Simulation summary

With PET-OMat-S (machine-learned potential), we obtain for Mg₂CdS₂Se [#36] a bulk modulus of 51 GPa. With HSE06 hybrid DFT, we obtain for Mg₃STe₂ [#164] (under biaxial strain of +2% in the (10-10) plane) a lowest optical phonon at the zone centre (negative if imaginary) of 35.62 cm⁻¹. Calculations on Na₄AuIBrCl [#10] (uniaxial strain ε = -0.8% along [001]) with PBE0 yield a theoretical band gap of 3.5 eV. Calculations on NbVC [#11] with PET-OMat-S (machine-learned potential) (remark: doubtful: the cell is unstable against strain in DFT) yield a shear modulus (Hill average) of 73.97 GPa, a Young's modulus (Hill average) of 197.7 GPa, a Poisson's ratio (Hill average) of 0.337, a longitudinal speed of sound in a polycrystal of 6.649 km/s, a transverse speed of sound in a polycrystal of 3.300 km/s and an elastic Debye temperature of 472.6 K. With DFT (PBEsol), we obtain for SrAlZn₂Si₂ [#164] a volume of 19 Å³ per atom. Calculations on NiWO4 [P2/c] (+3% biaxial strain in the (100) plane) with r2SCAN meta-GGA (remark: not the ground state) yield a magnetic moment of 0.3 μB per atom. Calculations on BaMgIn2Ge [Imm2] with optB86b-vdW yield a formation energy of -0.4 eV per atom. With DFT (PBEsol), we obtain for PbHfO₃ [#161] a formation energy of -2.6 eV per atom. With PET-MAD-S 1.6 (machine-learned potential), we obtain for SrAlLaIn [#99] a bulk modulus of 39 GPa. With DFT (PBEsol), we obtain for B2PAs [I-42d] (remark: without LO-TO splitting) a highest zone-center phonon of 790 cm⁻¹. With DFT (PBEsol), we obtain for ordered Sc₀.₂₅Ga₀.₂₅Al₀.₅N [#156] (uniaxial strain ε = -1% along [0001]) (remark: without LO-TO splitting) a highest zone-center phonon of 763 cm⁻¹. With BEEF-vdW, we obtain for Nb₂MoZn [#123] (-2.25% axial strain along [110] at fixed cross-section) a lowest optical phonon at the zone centre (negative if imaginary) of 134.5 cm⁻¹. With SOGGA11, we obtain for Hg₂ZnSeTe₂ [#44] (-3.6% axial strain along [100] at fixed cross-section) a lowest optical phonon at the zone centre (negative if imaginary) of -27.48 cm⁻¹. Calculations on HfV2C2 [Immm] with r2SCAN meta-GGA yield a lowest optical phonon at the zone centre (negative if imaginary) of 158.9 cm⁻¹. With DFT (PBEsol), we obtain for ordered ZrSe₀.₅S₀.₅ [#74] a lattice constant a of 5.082 Å, a lattice constant b of 5.084 Å, a lattice constant c of 11.45 Å, a density of 6.590 g/cm³ and a mean distance to the nearest neighbour of 2.643 Å. With r²SCAN+D4, we obtain for ordered Rb₀.₂₅K₀.₂₅Na₀.₅Mg₀.₂₅Zn₀.₇₅P [#8] (remark: doubtful) a hole mass (harmonic mean over directions) of 0.559 m_e. With DFT (PBEsol), we obtain for AgInSTe [#24] an elastic Debye temperature of 175.6 K. Calculations on Mg₃Pt₂Au [#123] (under biaxial strain of -0.75% in the (110) plane) with r2SCAN meta-GGA (remark: without LO-TO splitting) yield a highest zone-center phonon of 322 cm⁻¹. Calculations on TiSi2C3 [P3m1] with SCAN yield a volume of 11 Å³ per atom. With vdW-DF3-opt1, we obtain for RuAuZn₂ [#123] a density of states within about 0.2 eV of the Fermi level of 0.396 states/eV per atom and a mean Fermi velocity of 5.170 10⁵ m/s. With r2SCAN meta-GGA, we obtain for AgAlSe₂ [#84] a density of 4.062 g/cm³, a mean distance to the nearest neighbour of 2.436 Å, a lattice constant a of 6.256 Å, a lattice constant c of 6.116 Å and a shortest distance from Ag to another atom of 2.503 Å. As measured, AgAlSe2 (chalcopyrite, I-42d) has a density of 5.07 g/cm³ (X-ray). Calculations on Li₂CdI₄ [#12] with r2SCAN meta-GGA yield a lowest optical phonon at the zone centre (negative if imaginary) of 34.25 cm⁻¹. Calculations on In₄N₃P [#156] with r²SCAN-L yield a volume of 18 Å³ per atom. Calculations on LuMoN₃ [#63] with HSE06 hybrid DFT yield a theoretical smallest direct gap of 1.750 eV. With DFT (PBEsol), we obtain for double perovskite Ba₂ScTaO₆ a lowest optical phonon at the zone centre (negative if imaginary) of 84.34 cm⁻¹, a mean electronic relative permittivity of 5.009, a long-wavelength refractive index (mean over directions) of 2.238 and a birefringence (extraordinary less ordinary index) of 0.000. Calculations on CaLaPd [#107] with MACE-MPA-0 (machine-learned potential) yield a formation energy of -0.5 eV per atom. With SevenNet-0 (machine-learned potential), we obtain for Ag4I3Br [I-42m] an elastic constant C44 of 7.18 GPa, a Poisson's ratio (Hill average) of 0.403, a longitudinal speed of sound in a polycrystal of 2.376 km/s, a transverse speed of sound in a polycrystal of 0.956 km/s and an elastic Debye temperature of 98.29 K. Calculations on HfTeSe [#12] (at a pressure of 4 GPa) with r²SCAN+rVV10 yield a density of states within about 0.2 eV of the Fermi level of 0.100 states/eV per atom. Calculations on KLi₂F₃ [#139] with RPA@r²SCAN yield a formation energy of -3.1 eV per atom. With HSE06 hybrid DFT, we obtain for Hf3AgGa2 [P4/mmm] a theoretical band gap of 0.0 eV. With HSE06 hybrid DFT, we obtain for tetragonal BaMoO₄ (under biaxial strain of -1.5% in the (001) plane) a theoretical smallest direct gap of 5.630 eV. Experimentally, BaMoO4 (I41/a) has an optical gap of 4.43 eV (at an unstated temperature, by optical absorption, on a single crystal). Calculations on Gd3YO [Pm-3m] (at 0.5 GPa) with HSE06 hybrid DFT yield a density of states within about 0.2 eV of the Fermi level of 0.482 states/eV per atom, a spin polarisation near the Fermi level of 35.82 % and a largest spin moment on one atom of 7.189 μB.